DFT results

Q: What does PBEsol give for PtIr3Ge2Si2 (space group Amm2)?
A: The V/N is 14 Å³ per atom.

Task: estimate the GFN1-xTB (tight binding) result for h-boron nitride (+0.75% equibiaxial strain in (0001)).
Answer: V/N 9 Å³ per atom
As measured, unstrained BN (P63/mmc) has a volume of 9.04 Å³/atom (diffraction).

Q: What does PBE give for Er2Fe3Ge5 (space group Ibam)?
A: The V/N is 16 Å³ per atom.

Q: What does r2SCAN give for ZrNbN2 (space group P-6m2) (+1% equibiaxial strain in (0001))?
A: The V/N is 12 Å³ per atom.

Task: estimate the PBEsol result for Pb4SSe3 (space group I4/mmm).
Answer: V/N 28 Å³ per atom

Q: What does AM05 give for ScInO2Se (space group P2/m)?
A: The V/N is 17 Å³ per atom.

Q: What does r2SCAN give for CaLaNi2S6 (space group Fm-3m)?
A: The V/N is 19 Å³ per atom.

Q: What does PBEsol give for Ca2ZnH6 (space group I4/mmm)?
A: The V/N is 10 Å³ per atom.

Task: estimate the SevenNet-0+D3(BJ) (machine-learned potential) result for LiAgF2 (space group Pmn2_1) (remark: doubtful: it relaxed to a cell whose proportions differ from the given one's by over 8%).
Answer: V/N 13 Å³ per atom

Task: estimate the PET-MAD-S 1.6 (machine-learned potential) result for ZnZrH6 (space group R-3m).
Answer: V/N 7 Å³ per atom

Task: estimate the PBE+D3(BJ) result for GaBiTe4 (space group P2/m).
Answer: V/N 30 Å³ per atom

Task: estimate the WC result for SnGeO4 (space group Pmn2_1) (-2% equibiaxial strain in (010)).
Answer: V/N 11 Å³ per atom

Task: estimate the rev-vdW-DF2 result for BiSbS3 (space group Immm) (pressure: 2 GPa).
Answer: V/N 23 Å³ per atom

Q: What does PBE give for titanium orthosilicate (TiSiO4) (space group Cmmm) (+2% equibiaxial strain in (001))?
A: The V/N is 10 Å³ per atom.

Q: What does rev-vdW-DF2 give for NbZrSnS6 (space group P3m1)?
A: The V/N is 21 Å³ per atom.

Task: estimate the r2SCAN result for HfWCSi (space group R3m) (-1.6% equibiaxial strain in (0001)).
Answer: V/N 14 Å³ per atom

Q: What does PET-MAD-S 1.6 (machine-learned potential) give for HfTiSe4 (space group Cmmm) (uniaxially strained by +1.5% along [100])?
A: The V/N is 24 Å³ per atom.

Task: estimate the PET-OMat-S+D3(BJ) (machine-learned potential) result for Be4Se3S (space group P-43m).
Answer: V/N 16 Å³ per atom

Task: estimate the Stillinger-Weber (force field) result for Cd3S2Se (space group P3m1) (+1% uniaxial strain along [0001]).
Answer: V/N 26 Å³ per atom

Q: What does LDA give for indium (In) (space group Pm-3m)?
A: The V/N is 26 Å³ per atom.
In experiments on In (I4/mmm), the volume is 26.02 Å³/atom (diffraction).

Task: estimate the PBEsol result for La2GeSiO7 (space group Cm).
Answer: V/N 15 Å³ per atom

Task: estimate the GFN1-xTB (tight binding) result for Si2CGe (space group I-42d) (+2% equibiaxial strain in (001)).
Answer: V/N 16 Å³ per atom

Task: estimate the PBEsol result for W3MoO12 (space group I4mm) (pressure: 12 GPa).
Answer: V/N 13 Å³ per atom

Task: estimate the PBE result for cubic perovskite LaScO3 (space group Pm-3m).
Answer: V/N 14 Å³ per atom
When LaScO3 (Pnma) is measured, the volume is 13.31 Å³/atom (diffraction).